Simulation summary

Within DFT-r2SCAN, the Ca-Cu-Zn-Al compound Ca3Cu3ZnAl [Cmc21] is found to have an atomic volume of 21 A^3/atom. the iridium boride Ir2B [P63/mmc] was studied in DFT-r2SCAN, where its enthalpy of formation equals -0.2 eV atom⁻¹. Within r2SCAN+rVV10, Th2OSe3 [P-3m1] is found to have an atomic volume of 28 A^3/atom. TlBa2SbO6 [C2/m] was studied in DFT-r2SCAN, where its enthalpy of formation equals -2.1 eV atom⁻¹. the bismuth mercury telluride Bi2HgTe4 [P3m1] was studied in r2SCAN+rVV10, where its atomic volume equals 35 A^3/atom. the thorium manganese nickel germanide ThMnNiGe2 [P42/mmc] was studied in DFT-r2SCAN, where its atomic volume equals 18 A^3/atom. Within DFT-HSE06, PbPoS3 [Pnma] is found to have a theoretical energy gap of 1.4 eV. Ti2W3SiC4 [P-6m2] was studied in DFT-PBE, where its theoretical energy gap equals 0.0 eV. Within r2SCAN+D4, Mo4As2Se11 [P3] is found to have an enthalpy of formation of -0.5 eV atom⁻¹. Within DFT-PBE, the lithium barium nickel oxide Li6BaNiO6 [R-3m] is found to have an atomic volume of 10 A^3/atom. Within DFT-r2SCAN, the potassium strontium chloride KSrCl3 [R3c] is found to have an optical dielectric constant calculated with r2SCAN of 2.38. Within HSEsol, Cs2PbO3 [Cmcm] is found to have an enthalpy of formation of -1.2 eV atom⁻¹. Within DFT-HSE06, Ruddlesden-Popper Cs2CdCl4 is found to have a theoretical lowest direct bandgap of 4.97 eV. Within r2SCAN+U, the manganese aluminum fluoride MnAlF5 [Cmcm] is found to have a maximum local moment m_max of 4.19 μB, a volume magnetization μ_0M of 0.00 T and a FM stabilisation energy against the most favourable competing order of -2 meV per magnetic atom. Experiment gives MnAlF5 (phase not stated) an ordered moment of 4.05 μB (for Mn, 1.2 K). the potassium copper zinc telluride KCuZnTe2 [Cccm] was studied in DFT-r2SCAN, where its atomic volume equals 28 A^3/atom. Within r2SCANh, RbLiHfO3 [C2/m] is found to have an enthalpy of formation of -2.8 eV atom⁻¹. the Hg-Cd compound HgCd2 [P-3m1] (non-spin-polarized) was studied in DFT-r2SCAN, where its enthalpy of formation equals 0.0 eV atom⁻¹. Within DFT-PBE, LaFeH5 [Immm] is found to have a net magnetization of 0.0 Bohr magnetons per atom. rocksalt LaN [Fm-3m] was studied in DFT-PBE, where its net magnetization equals 0.0 Bohr magnetons per atom. Within r2SCAN+U, the potassium manganese chloride K2MnCl4 [I212121] is found to have an enthalpy of formation of -1.9 eV atom⁻¹. Within DD-r2SCANH with spin-orbit coupling, Hg3AsS4Br [P63mc] is found to have a theoretical energy gap of 2.6 eV. In experiments on it, the band gap is 2.43 eV (optical absorption). BaSO4 [Fm-3m] was studied in DFT-HSE06, where its net magnetization equals 0.0 Bohr magnetons per atom. the titanium tin sulfide TiSnS3 [Pnma] was studied in r2SCAN+rVV10, where its enthalpy of formation equals -1.1 eV atom⁻¹. the bismuth cobalt fluoride BiCoF6 [P-1] was studied in r2SCAN+U, where its maximum local moment m_max equals 3.15 μB, its volume magnetization μ_0M equals 0.00 T and its FM stabilisation energy against the most favourable competing order equals -7 meV per magnetic atom.